Calculated properties

HSE06 run on Mg3ZnO4 (P-6m2) finished: volume per atom = 11 Å^3/atom
LDA run on Ba3OSSe3Si (#8) finished: volume per atom = 28 Å^3/atom
PBEsol run on cadmium cyanamide (CdCN2) (#166) finished: volume per atom = 13 Å^3/atom [measured: volume = 13.10 Å³/atom (diffraction)]
vdW-DF-C09 run on Mn2Nb3Pd (#123) finished: volume per atom = 15 Å^3/atom
PBEsol run on HfIrYZn (#216) finished: volume per atom = 19 Å^3/atom
PBEsol run on AgS4ScSn (#74) finished: volume per atom = 22 Å^3/atom
PBEsol run on gamma-magnesium silver antimonide finished: volume per atom = 23 Å^3/atom [measured: MgAgSb (I-4c2): volume = 22.27 Å³/atom (diffraction)]
PBEsol run on HfZrGe2O8 (Cm), at 15 GPa finished: volume per atom = 11 Å^3/atom
HSE06 run on Mo3N (#182) finished: volume per atom = 13 Å^3/atom
LDA run on AlN2Ti4Zn (#187) finished: volume per atom = 13 Å^3/atom
r²SCAN run on F6InLa (#225), ε_biax = +1% in the (001) plane finished: volume per atom = 22 Å^3/atom
GFN1-xTB (tight binding) run on Ga2InP3 (#119) finished: volume per atom = 23 Å^3/atom